Computed values

Within r²SCAN, Hg1 Mg3 Te8 Zn4 (#156) is found to have a reciprocal of the direction-averaged inverse hole effective mass of 0.319 m0. Within GAM, Fe4 Ta1 Ti1 (#216) (remark: doubtful) is found to have a ΔH_f of -0.07 eV atom⁻¹. Within GGA-PBEsol, Ba3 Cu1 N2 O1 (#123) is found to have a volume of 20.6 Å³/atom. Within HSE, Ag2AuTlTiS4 (P-42m) is found to have a volume of 26.1 Å³/atom. Within r²SCAN, Ba1 O6 Ta2 (#162) ((11-20) biaxial strain, ε = -1.5%) is found to have a lowest zone-centre optic mode frequency (negative when imaginary) of 22.07 cm⁻¹, an orientationally averaged electronic relative permittivity ε_r,∞ of 3.739 and a n_∞ (orientational average) of 1.933. Within HSEsol, Au1 Ba1 I1 O2 Sr1 (#12) is found to have a computed energy band gap of 3.37 eV. rock-salt HfN (Fm-3m) was studied in PET-OMAD-S (machine-learned potential), where its volume equals 11.4 Å³/atom. In the lab, it shows a volume of 11.53 Å³/atom (diffraction). Mg2GeO4 (Fd-3m) was studied in PET-OMAD-S (machine-learned potential) (remark: without LO-TO splitting), where its top zone-centre optical mode equals 747 cm⁻¹. Experimentally, it has a highest zone-centre phonon of 777 cm⁻¹ (powder, Raman). Within GGA-PBEsol, ZrZnCu (P-6m2) is found to have a DOS near E_F (about ±0.2 eV) of 0.587 states/eV per atom, an average Fermi velocity of 4.329 10⁵ m/s, a directionally averaged bare plasma frequency of 4.757 eV, a c-axis unscreened plasma energy of 7.027 eV, a ⟨ρλ⟩ (orientational average) of 10.99 10⁻¹⁶ Ω m² and a resistivity–mean free path product in the basal plane of 23.08 10⁻¹⁶ Ω m². Within HSE, In2 Mo1 Ti3 (#123) is found to have a DOS near E_F (about ±0.2 eV) of 0.430 states/eV per atom. Within r2SCAN+rVV10, beta-ZrMo2O8 (uniaxial [001] strain of -1.5%) is found to have a computed min. direct gap of 3.443 eV. ordered Mg0.2Zn0.8Te (#119) was studied in r²SCAN, where its theoretical density equals 5.188 g/cm3, its avg. NN distance r_NN equals 2.667 angstrom, its unit-cell edge length a equals 4.365 angstrom, its lattice constant c equals 31.04 angstrom and its ⟨d_NN⟩ (Te site, 4-fold coordination) equals 2.679 angstrom. Within optB88-vdW, In1 V2 (#139) is found to have a DOS near E_F (about ±0.2 eV) of 0.740 states/eV per atom and an average Fermi velocity of 3.358 10⁵ m/s. Ca2 Mn1 O3 (#71) was studied in GGA-PBEsol, where its DOS near E_F (about ±0.2 eV) equals 0.142 states/eV per atom, its spin polarization P close to the Fermi level equals -25.94 % and its maximum site-projected spin moment equals 2.607 μ_B. C1 Mo1 Ti1 (#31) was studied in WC, where its DOS near E_F (about ±0.2 eV) equals 0.389 states/eV per atom. Within r²SCAN, As1 Cu3 S4 (#215) (biaxially strained by +3% in the (111) plane, cell otherwise fixed) is found to have a lowest zone-centre optic mode frequency (negative when imaginary) of 78.21 cm⁻¹. Al1 Cu1 Mo5 Ru1 (#25) was studied in PET-OMat-S (machine-learned potential), where its lowest zone-centre optic mode frequency (negative when imaginary) equals 113.0 cm⁻¹. P2Se (P21/m) was studied in BEEF-vdW (remark: doubtful: the gap is so narrow that the bands may be inverted), where its reciprocal of the direction-averaged inverse hole effective mass equals 0.334 m0. Within PET-OMAD-S (machine-learned potential), La1 P1 S1 Y1 (#160) is found to have a ΔH_f of -1.88 eV atom⁻¹. Within r²SCAN, Cu1 Fe1 Sb1 (#129) (remark: without LO-TO splitting) is found to have a top zone-centre optical mode of 244 cm⁻¹. Ti3Te2 (I4/mmm) was studied in rVV10, where its bulk modulus B equals 50 GPa. Within modified Tersoff (force field), hexagonal diamond Si (P63/mmc) (-3% biaxial strain in the (10-10) plane) is found to have a total energy per atom referenced to zero strain of 26.50 meV/atom and a mean in-plane normal stress in the tension-positive convention of -7.316 GPa. Within r²SCAN, half-Heusler HfPtGe (#216) (uniaxial [001] strain of +2.4%) is found to have a total energy per atom referenced to zero strain of 4.347 meV/atom and a uniaxial tensile stress (negative in compression) of 3.002 GPa. Within AM05, Ca1 Hf1 Sb2 (#160) is found to have a volume of 27.5 Å³/atom.